DFT results

According to r²SCAN+rVV10, (NO2)OsF6 (space group Cmmm) has a calculated E_gap of 1.8 eV.

According to DFT-HSE06, Bi1 Rb1 Sr1 (space group P63/mmc) has a calculated E_gap of 0.3 eV.

According to DFT-HSE06, Li2CuSb (space group F-43m) has a calculated E_gap of 0.9 eV.

According to HSE06+D3, Hg3C2H2 (space group I213) has a calculated E_gap of 3.9 eV.

According to DFT-PBE, Cu1 Sb2 Sr1 (space group P4/nmm) has a calculated E_gap of 0.0 eV.

At the DFT-r2SCAN level, Al2 Ti1 (space group P4/mmm) shows a calculated E_gap of 0.0 eV.

At the DD-r²SCANH with spin-orbit coupling level, F4 Hf1 O1 Rb2 (space group C2/m) shows a calculated E_gap of 9.4 eV.

According to DFT-HSE06, Ag3 Au1 S2 (space group R-3m) has a calculated E_gap of 1.9 eV.

According to r²SCAN+U+rVV10, Br4 Fe1 Mn1 (space group P21212) has a calculated E_gap of 2.8 eV.

At the DFT-r2SCAN level, Fe2 O5 Sr2 (space group P4/mmm) shows a calculated E_gap of 1.2 eV. Experimentally, Fe2 O5 Sr2 (Ima2) has a band gap of 2.0 eV (film, optical transmission edge).

At the DFT-HSE06 level, HgO (space group R-3) shows a calculated E_gap of 2.2 eV. Measurements on HgO (Pnma) find a band gap of 2.19 eV (powder, photoconductivity).

According to DFT-r2SCAN, Ca1 O6 Pb2 W1 (space group Pc) has a calculated E_gap of 3.0 eV.